DFT results

According to MACE-MPA-0+D3(BJ) (machine-learned potential), orthorhombic MgCdZn₂O₄ [Amm2, orthorhombic] has a volume of 13.7 Å³ per atom.
In experiments on unstrained SiS2 (I-42d), the volume is 21.34 Å³/atom (diffraction). According to DFT (PBEsol), tetragonal silicon disulfide (uniaxial strain ε = -3% along [100]) has a volume of 21.3 Å³ per atom.
According to PET-OMat-S (machine-learned potential), rhombohedral In₅P₃As₂ [R3m, rhombohedral] (ε_biax = -2.4% in the (0001) plane) has a volume of 26.7 Å³ per atom.
At the DFT (PBEsol) level, rhombohedral Na₂Li₂OSe [R3m, rhombohedral] shows a volume of 16.5 Å³ per atom.
When unstrained In2Te3 (F-43m) is measured, the volume is 35.18 Å³/atom (diffraction). According to PET-OMAD-S (machine-learned potential), In2Te3 [Imm2] (+1% uniaxial strain along [001]) has a volume of 34.8 Å³ per atom.
According to rVV10, monoclinic Sn₄SSeTe₂ [Pm, monoclinic] has a volume of 31.1 Å³ per atom.
At the DFT (PBEsol) level, AuCrO2 [C2/m] shows a volume of 11.6 Å³ per atom.
According to EAM (force field), orthorhombic Fe₃Pd₅ [Pmm2, orthorhombic] has a volume of 13.6 Å³ per atom.